Calculated properties

Formula & Symmetry & Case & Functional & Mean atomic volume [A^3/atom] & observed \\
\hline
barium tin lead oxide (Ba$_{2}$SnPbO$_{6}$) & No. 123 & - & MACE-MPA-0 (machine-learned potential) & 15.6 & - \\
Pt$_{3}$Li intermetallic & No. 221 & - & PW91 & 14.6 & - \\
titanium tantalum niobium nitride (TiTaNb$_{2}$N$_{4}$) & No. 156 & (0001)-plane biaxial strain: +3% & DFT (PBEsol) & 10.6 & - \\
Li$_{2}$Nb$_{2}$O$_{3}$Te$_{3}$ & No. 146 & - & MACE-MPA-0 (machine-learned potential) & 19.3 & - \\
SnMoS$_{3}$Se & No. 156 & at p = 6 GPa & DFT-LDA & 17.8 & - \\
RbGaF4 & I-4m2 & - & PET-MAD-S 1.6 (machine-learned potential) & 17.4 & - \\
B1 lanthanum arsenide & - & - & DFT (PBEsol) & 28.5 & volume = 29.09 Å³/atom (diffraction) \\
Si$_{2}$GeO$_{6}$ & No. 21 & (001)-plane biaxial strain: -0.8% & SevenNet-0 (machine-learned potential) & 14.8 & - \\